First-principles data

According to DFT (LDA), TaOs3SiB (P-62m) (compare: mixture) has a DFT-LDA atomic volume of 12.43 Å^3/atom and a LDA formation energy of -0.427 eV atom⁻¹.
According to HSEsol, Cs2AgAuCl6 (I4/mmm) has a heat of formation of -1.20 eV atom⁻¹.
According to r²SCAN+U, MnF3 (P6/m) has an energy relative to competing phases of 17 meV per atom.
According to DFT-PBE, Ba2EuMg3Cu3 (Amm2) has a maximum local magnetic moment of 6.76 μ_B, a magnetic polarization J of 0.35 T and an absolute DOS spin polarization at E_F of 13 %.
According to DFT (r2SCAN), Sc2Se3 (Fddd) has a mean atomic volume of 24.2 Å^3/atom.
At the DFT (r2SCAN) level, CoMn2TaO6 (P1) shows a volumetric mass density of 6.76 g cm⁻³ and an energy relative to competing phases of 67 meV per atom.
According to DFT (r2SCAN), AlSiP (P3m1) has a total magnetic moment per atom of 0.00 μ_B/atom.
According to r²SCAN+rVV10, RaMn2As2 (I4/mmm) has a maximum local magnetic moment of 3.94 μ_B, a magnetic polarization J of 0.00 T and an energetic preference for ferromagnetism over the lowest-lying alternative ordering of -446 meV per magnetic atom.
At the r²SCAN+rVV10 level, Cu2ZnO3 (F222) shows a heat of formation of -1.04 eV atom⁻¹.
According to r²SCAN+rVV10, VS2I2 (P-1) has a mean atomic volume of 27.6 Å^3/atom.
According to DFT (r2SCAN), Gd3BiO3 (C2/m) has a mean atomic volume of 19.6 Å^3/atom.
At the a study of an altermagnet's splitting in HSE06 (with r²SCAN+U's k-mesh correction) level, double perovskite La2MnFeO6 (P21/c) (remark: from a coarse k-mesh) shows an average altermagnetic splitting ⟨ΔE⟩ from HSE06 of 0.063 eV.
According to DFT (r2SCAN), Mn2H3 (P-3m1) has a heat of formation of -0.03 eV atom⁻¹.
According to DFT-PBE, TlFeSe2 (C2/m) has a mean atomic volume of 27.4 Å^3/atom. Experiment gives it a volume of 25.75 Å³/atom (diffraction).
At the r²SCAN+rVV10 level, K2Na13Bi5 (Immm) shows a mean atomic volume of 28.2 Å^3/atom.
According to DFT-PBE, K2PtAs2 (Cmcm) has a calculated electronic band gap of 0.15 eV.
At the DFT (r2SCAN) level, LiLa2VO6 (R-3) shows a mean atomic volume of 11.6 Å^3/atom.
At the DFT (r2SCAN) level, NbFeGa (P-62m) shows a volumetric mass density of 8.17 g cm⁻³, a cohesive energy (E_coh) of 4.88 eV atom⁻¹ and a DOS at the Fermi level of 0.488 per eV per atom.
At the hybrid DFT (HSE06) level, CaMg3Te4 (Pmn21) shows a mean atomic volume of 36.2 Å^3/atom.
At the DFT (r2SCAN) level, θ-Al2O3 shows a volumetric mass density of 3.62 g cm⁻³, an energy relative to competing phases of 20 meV per atom and a cohesive energy (E_coh) of 6.43 eV atom⁻¹. In the lab, it shows a density of 3.56 g/cm³ (θ, monoclinic). In the lab, Al2O3 (phase not stated) shows a cohesive energy of 3060 kJ/mol (enthalpy of atomization).
According to DFT-PBE, Rh2PdSi (Pnma) has an incompressibility of 206 GPa.
At the r²SCAN+rVV10 level, KLuCl4 (P2/c) shows a total magnetic moment per atom of 0.00 μ_B/atom.
At the r²SCAN+rVV10 level, Cs3Ag3Bi2 (P-3m1) shows a heat of formation of -0.17 eV atom⁻¹.
At the DFT-PBE level, WMoRe2 (P4/mmm) shows a heat of formation of 0.10 eV atom⁻¹.